With DFT-LDA, we obtain for Hf2TiS6 (C2/m) a theoretical minimum direct band gap of 0.220 eV.
With optB88-vdW, we obtain for a 2D sheet of LuScO₂Br₂ (P4mm) (2 layers) (remark: doubtful) an electron affinity (EA) of 4.97 eV.
Calculations on a neutral missing zirconium atom (VZr) (site 1 of 2) in ordered Hf₀.₂₅Zr₀.₇₅N (Imm2) (32-atom cell, from the pure elements) with PET-MAD-S 1.6 (machine-learned potential) yield a defect formation energy of 4.47 eV.
With GGA-PBE, we obtain for ordered Zn₃Al₀.₅Ga₁.₅O₆ (Pm) a formation enthalpy of -1.70 eV atom⁻¹.
With r2SCAN meta-GGA, we obtain for the (110) surface of B2 NiMn (Pm-3m) (8.3 Å film) a work function Φ of 4.48 eV.
Calculations on antiferrodistortive STO with GGA-PBE yield a formation enthalpy of -3.15 eV atom⁻¹. Measurements on SrTiO3 (Pm-3m) find a formation enthalpy of -398.9 kcal/mol, or -3.46 eV/atom.
Calculations on a face-centered cubic copper(111) slab (8.4 Å film) with PW91 yield a density of states within about 0.2 eV of the Fermi energy of 0.342 states/eV per atom.
Calculations on BiSb₃Se₂S₄ (Pm) with rev-vdW-DF2 yield a mean interatomic distance between selenium and its 3 nearest neighbouring atoms of 2.824 Å and a mean interatomic distance between sulfur and its 3 nearest neighbouring atoms of 2.790 Å.
Calculations on the (001) surface plane of ZnP₂O₆ (zinc metaphosphate) (C2/c) (7.1 Å film) with SevenNet-l3i5+D3(BJ) (machine-learned potential) yield a surface energy of 1.30 J/m^2.
Calculations on a RbAuBr₃(010) slab (C2/m) (11.2 Å film) with GGA-PBE yield a surface energy of 0.10 J/m^2.
Calculations on InAlO₃ (R3c) with SevenNet-l3i5+D3(BJ) (machine-learned potential) yield a C44 of 89.83 GPa, a max. Γ phonon freq. (computed cell) of 689.2 cm-1, a VRH Poisson's ratio of 0.264, an isotropic aggregate VP of 7.051 km/s, a transverse acoustic velocity vT in polycrystalline form of 3.993 km/s and an elastic Debye temperature θD of 606.9 K.
Calculations on a substitutional sulfur impurity at the bromine site (SBr) in a sheet of ZrNBr (zirconium nitride bromide) (12.5% S) with GGA-PBEsol yield a distance between the outermost atomic planes of 6.551 Å, an average of the 6 shortest interatomic distances from the doping site of 2.837 Å and a per-atom area change ΔA/A0 of -0.379 %.
With GGA-PBE, we obtain for a 2D sheet of ordered WSe₁.₇₅S₀.₂₅ (remark: doubtful) an electron affinity (EA) of 3.51 eV.
Calculations on a (100) film of NiPt (about 9 Å thick ({111} on the underlying cubic axes), with Ru for the outermost Pt) with BLYP yield a total magnetic moment per atom of 0.67 μB per atom.
Calculations on BeFeCo₂ (Fm3̄m) with rev-vdW-DF2 yield a formation enthalpy of -0.17 eV atom⁻¹.
Calculations on wurtzite cadmium telluride (P6₃mc) with HSE03 yield a theoretical minimum direct band gap of 1.448 eV. When CdTe (wurtzite, P63mc) is measured, the band gap is 1.53 eV (nanostructure, micro-photoluminescence).
With rev-vdW-DF2, we obtain for ordered W₀.₅Mo₀.₅SeTe (P6̄m2) a modulus of rigidity (Hill average) of 35.00 GPa, an E_VRH of 83.67 GPa, a C11 of 157.2 GPa and a C12 of 32.46 GPa.
With PBE+D4, we obtain for the (100) surface of In3P2Sb (Imm2) (8.7 Å film) an electron affinity (EA) of 3.84 eV.
Calculations on Ga₆TeSe₅ (Cm) with r2SCAN+D3(BJ) yield a lattice parameter a of 16.40 Å, a b-axis length of 3.814 Å, a c-axis lattice parameter of 12.00 Å, a ρ of 5.098 g/cm3, an average nearest-neighbor distance of 2.458 Å and a lattice angle β of the conventional cell of 125.3 °.
Calculations on a neutral O interstitial in Li2TaNbO6 (R3) (40-atom cell) with GGA-PBEsol yield a maximum host-atom displacement of 0.776 Å.
With DFT-LDA, we obtain for a substitutional carbon impurity at the nitrogen site (CN) in w-boron nitride (1 in 18) an energy of substitution of 5.12 eV.
With GGA-PBEsol, we obtain for a neutral missing oxygen atom (VO) in beta-TaNO (P2₁/c) (24-atom cell) a theoretical widest DOS gap near the Fermi level EF of 1.329 eV and a theoretical energy separation between the highest filled and lowest empty states of 0.000 eV. As measured, undoped TaNO (P21/c) has a band gap of 2.5 eV.
With GLLB-SC, we obtain for ordered Ge₂Sn₀.₅Si₀.₅N₄ (I4̄) a me* of 0.22 mₑ.
Calculations on a 2D sheet of PbBr₂ (lead(II) bromide) (R3̄m) (3 layers) with DFT-LDA yield an ionization potential (IP) of 7.10 eV.
Calculations on K₂Pb₂Si₂O₇ (P3̄) with GGA-PBE yield a lattice parameter a of 5.739 Å and a c-axis lattice parameter of 7.842 Å. In experiments on it, a = 5.63, c = 7.59 Å (powder, X-ray diffraction).
With PBE+D3(BJ), we obtain for a neutral missing tungsten atom (VW) in NbWS₂Se₂ (P3m1) (24-atom cell) a density of states within about 0.4 eV of the Fermi energy of 0.661 states/eV per atom.
With HSE06 hybrid DFT, we obtain for the (010) surface plane of TiO₂ (titania) (Pnma) (3.8 Å film) a theoretical band gap of 5.17 eV. As measured, bulk TiO2 (phase not stated) has a band gap of 3.12 eV (300 K).
Calculations on an ordered CdSe₀.₅Te₀.₅(112̄0) slab (P3m1) (11.0 Å film) with HSEsol yield an electron affinity (EA) of 3.88 eV.
With TPSS, we obtain for an α-boron(0001) slab (12.5 Å film) a theoretical band gap of 0.00 eV. Experiment gives bulk B (β-B, R-3m) a band gap of 1.5 eV.
Calculations on a neutral missing tin atom (VSn) in SrSnO₃ (strontium stannate) (Imma) (30-atom cell) with GGA-PBEsol yield a net spin magnetisation per cell of 4 μ_B and a maximum local spin moment of 0.440 μ_B.
With RPBE+D3(BJ), we obtain for the (110) surface plane of ZnTe (zinc telluride) (F4̄3m) (10.9 Å film) an ionization potential (IP) of 5.13 eV. Measurements on it find an ionisation energy of 5.75 eV ((110) face).
Calculations on a neutral missing gallium atom (VGa) in ordered Ga₀.₅Al₀.₅Sb (R3m) (28-atom cell, from the pure elements) with GGA-PBEsol (remark: doubtful) yield a defect formation energy of 2.32 eV.